| Crystal | Symmetry | System | Functional | Remark | Top optical phonon [cm⁻¹] | experimental value |
|---|---|---|---|---|---|---|
| cubic perovskite lanthanum aluminum oxide | - | - | WC | without LO-TO splitting | 690 | - |
| CIn2S | P3m1 | +1% (0001) biaxial strain | DFT (PBEsol) | without LO-TO splitting | 527 | - |
| AsCaPPd2 | P4mm | - | SevenNet-l3i5 (machine-learned potential) | without LO-TO splitting | 329 | - |
| yttrium trifluoride | Pm-3m | starting from the Pm-3m structure | DFT (PBEsol) | without LO-TO splitting | 426 | YF3 (Pnma): highest zone-centre phonon = 514 cm⁻¹ (295 K, polarized Raman) |
| Ba2F6Sr | P-3m1 | - | SevenNet-l3i5 (machine-learned potential) | without LO-TO splitting | 303 | - |
| AlN | F-43m | - | DFT (PBE) | without LO-TO splitting | 635 | AlN (F-43m): highest zone-centre phonon = 646 cm⁻¹ (film, infrared spectroscopic ellipsometry) |
| CaCuNiP2 | I-4m2 | - | BLYP | without LO-TO splitting | 333 | - |
| SSeSn | - | free-standing 2D crystal, +2.4% equibiaxial in-plane strain | DFT (PBEsol) | without LO-TO splitting | 310 | - |
| CuMgP | Pnma | +2% (100) biaxial strain | DFT (LDA) | without LO-TO splitting | 350 | - |
| Pb2GeSiO8 | P3 | - | SevenNet-l3i5 (machine-learned potential) | without LO-TO splitting | 954 | - |
| dinickel silicide | Fm-3m | - | DFT (LDA) | without LO-TO splitting | 415 | - |
| La2O6W | R-3 | - | DFT (PBE) | without LO-TO splitting | 818 | - |
| Al2BaO6Zr | P4/mmm | - | MACE-MPA-0 (machine-learned potential) | without LO-TO splitting | 831 | - |
| Br6CoMnTl2 | P-3m1 | - | PET-OMat-S (machine-learned potential) | without LO-TO splitting | 197 | - |
| AlIn3N3Sb | Pmm2 | - | PET-OMAD-S (machine-learned potential) | without LO-TO splitting | 573 | - |
| SiGe3 | P-4m2 | - | GFN1-xTB (tight binding) | without LO-TO splitting | 317 | - |
| CRu3Zr | Pm-3m | 4 GPa | PET-OMat-S (machine-learned potential) | without LO-TO splitting | 532 | - |
| NiPd | P63/mmc | - | MACE-MPA-0 (machine-learned potential) | without LO-TO splitting | 251 | - |
| indium(I) iodide | - | free-standing 2D crystal, -0.5% in-plane uniaxial strain perpendicular to the shortest lattice vector | PET-OMAD-S (machine-learned potential) | without LO-TO splitting | 101 | - |
| hexagonal close-packed osmium | - | - | DFT (r2SCAN) | without LO-TO splitting | 219 | - |
| Hg3S2Se | C2 | - | MACE-MPA-0+D3(BJ) (machine-learned potential) | without LO-TO splitting | 319 | - |
| Cd2HgS3 | Imm2 | -1.5% (001) biaxial strain | DFT (PBEsol) | without LO-TO splitting | 294 | - |
| CGeSn2 | P3m1 | - | PET-OMAD-S (machine-learned potential) | without LO-TO splitting | 504 | - |
| AgBMgO3 | C2/c | in the NaMgBO3 lattice | DFT (PBEsol) | without LO-TO splitting | 1231 | - |